Ba5P4 (Cmce, #64), (001)-plane biaxial strain: +3% | vdW-DF2 | volume 36.6 Å³ per atom [measured: unstrained Ba5P4 (Pnma): volume = 32.10 Å³/atom (diffraction)]
CsGeSb (P3m1, #156) | r2SCAN | volume 36.3 Å³ per atom
BaAlAuGa2 (Imm2, #44) | r2SCAN+SOC | volume 22.5 Å³ per atom
perovskite potassium zinc fluoride, under an applied pressure of 20 GPa | LDA | volume 10.8 Å³ per atom [measured: KZnF3 (Pm-3m) at ambient pressure: volume = 13.29 Å³/atom (diffraction)]
Pd2B (Pnnm, #58), +1% strain applied along the [001] axis | PBEsol | volume 12.4 Å³ per atom [measured: unstrained Pd2B (Pnnm): volume = 12.47 Å³/atom (diffraction)]
Ti2ZnSb3 (P-4m2, #115) | OFR2 | volume 19.8 Å³ per atom
TiVGe (I4/mmm), +1% uniaxial strain along [100] | MACE-MPA-0 (machine-learned potential) | volume 15.2 Å³ per atom
Ga4PAsSb2 (R3m, #160), under an applied pressure of 4.5 GPa | r2SCAN | volume 23.6 Å³ per atom
RhSn2 (Fm-3m) | MS2 | volume 20.9 Å³ per atom [measured: RhSn2 (I4/mcm): volume = 19.37 Å³/atom (diffraction)]
KHSe (R3m) | PET-OMAD-S (machine-learned potential) | volume 24.7 Å³ per atom
BaSbO3 (R-3), -0.75% biaxial strain in the (11-20) plane | r2SCAN | volume 15.1 Å³ per atom
Na2InScS4 (P-3m1, #164) | LAK | volume 21.1 Å³ per atom
Cd6ZnTe7 (R3m, #160) | PET-OMat-S (machine-learned potential) | volume 35.4 Å³ per atom
AlGaO2 (Cc, #9) | MACE-MPA-0 (machine-learned potential) | volume 15.3 Å³ per atom
LaInOSe2 (Aem2, #39) | PBEsol | volume 22.4 Å³ per atom
SrAu2Al3 (P6/mmm, #191) | HSE12 | volume 19.9 Å³ per atom